Compound; Symmetry; System; Theory; Remark; Result; measured
CuNiSn; P42/mmc; -; r²SCAN; -; volume 16.1 Å³ per atom; -
AlIn₂P₂As; No. 156; -3% isotropic strain within the (0001) plane; GGA-PBEsol; without LO-TO splitting; highest zone-center phonon 432 cm⁻¹; -
Cd₃HgS₂Se₂; No. 25; -; r²SCAN; -; volume 27.2 Å³ per atom; -
Zn₂ScLa; No. 225; -; r²SCAN; -; "mean Fermi velocity 2.869 10⁵ m/s; Drude plasma energy (mean over directions) 3.750 eV; resistivity times mean free path, ρλ (mean over directions) 11.93 10⁻¹⁶ Ω m²"; -
AgSrSi; No. 119; -; HSE; -; calculated band gap 0.00 eV; -
LuZn3InO6; R3m; -; rev-vdW-DF2; -; volume 13.3 Å³ per atom; -
Ga₇PAs₆; No. 160; -; GGA-PBEsol; -; "lowest optical phonon at the zone centre (negative if imaginary) 35.09 cm⁻¹; mean lattice thermal conductivity at 300 K 28.57 W/(m K); lattice thermal conductivity across the c axis at 300 K 30.19 W/(m K); lattice thermal conductivity along the c axis at 300 K 25.31 W/(m K); mean lattice thermal conductivity at 300 K with a single isotope of each element 29.07 W/(m K)"; -
NiScLiSi; No. 216; +2.4% isotropic strain within the (001) plane; r²SCAN; -; "energy relative to the unstrained cell 10.13 meV/atom; mean in-plane stress, positive in tension 4.978 GPa"; -
MoGeO2; C2/m; -1% biaxial strain in the (010) plane; GGA-PBEsol; "doubtful; without LO-TO splitting"; highest zone-center phonon 604 cm⁻¹; -
ZnCrNb₂; No. 123; -; PET-OMat-S (machine-learned potential); -; lowest optical phonon at the zone centre (negative if imaginary) 116.0 cm⁻¹; -
Ru₂As₃P; No. 6; -; HSE; -; volume 15.9 Å³ per atom; -
NiCdC₂O₆; No. 148; -; GGA-PBEsol; -; magnetic moment 0.20 μB per atom; -
Cd4Hg2STe5; P3m1; -; PET-OMAD-S (machine-learned potential); -; bulk modulus 41 GPa; -
SnGe4Si; Imm2; at 3 GPa; GW (G0W0@r2SCAN); -; calculated smallest direct gap 0.767 eV; -
Sn₂Si₃C₃; No. 6; -0.5% isotropic strain within the (100) plane; v2-sregTM; -; density of states within about 0.2 eV of the Fermi level 0.189 states/eV per atom; -
GeSi6C; R3m; +1.6% uniaxial strain along [1-100]; GFN1-xTB (tight binding); -; "density of states within about 0.2 eV of the Fermi level 0.099 states/eV per atom; energy relative to the unstrained cell 1.216 meV/atom; uniaxial stress, positive in tension 1.159 GPa"; -
Zn₃Ni₂IrZr₃; No. 189; -; GGA-PBEsol; without LO-TO splitting; highest zone-center phonon 248 cm⁻¹; -
PdPtTa₂; No. 38; fixed Zr₂PtPd cell; r2SCAN+SOC; -; "density of states within about 0.2 eV of the Fermi level 1.176 states/eV per atom; mean Fermi velocity 2.353 10⁵ m/s"; -
BiCaAsO₆; No. 149; (11-20)-plane biaxial strain: +1%, cell clamped out of plane; GGA-PBEsol; -; "energy relative to the unstrained cell 1.769 meV/atom; mean in-plane stress, positive in tension 2.110 GPa"; -
β-HgS; No. 216; +1% uniaxial deformation along [001]; HSE; -; "calculated smallest direct gap 0.394 eV; energy relative to the unstrained cell 0.690 meV/atom; uniaxial stress, positive in tension 0.420 GPa"; HgS (F-43m): optical gap 0.54 eV (film, absorption edge from transmission and reflection)
Al₂In₂P₃As; No. 160; +1.5% isotropic strain within the (0001) plane; GFN1-xTB (tight binding); -; "energy relative to the unstrained cell 3.758 meV/atom; mean in-plane stress, positive in tension 1.655 GPa"; -
VFeSb; P63/mmc; -; r²SCAN; doubtful: the cells may differ in a second way, such as a distortion that only some of them made, so their differences needn't come from the stated change; volume 15.1 Å³ per atom; -
wurtzite AlN; P63mc; +1.5% shear strain between [0001] and [1-100]; HSE; -; "calculated smallest direct gap 5.634 eV; energy relative to the unstrained cell 0.892 meV/atom; shear stress 1.848 GPa"; unstrained AlN (2H, P63mc): band gap 6.2 eV (300 K)
Co₂AgBO₄; No. 121; -; HSE; not the ground state; calculated band gap 2.18 eV; -